Calculations on Zn2SSe (Pmc21) with Stillinger-Weber (force field) yield a cell volume per atom of 21.5 Å3/atom.
With PBEsol, we obtain for cubic perovskite NbKO$_3$ (+2% (001) biaxial strain) a cell volume per atom of 13.1 Å3/atom. Measurements on unstrained NbKO3 (P4mm) find a volume of 12.98 Å³/atom (diffraction).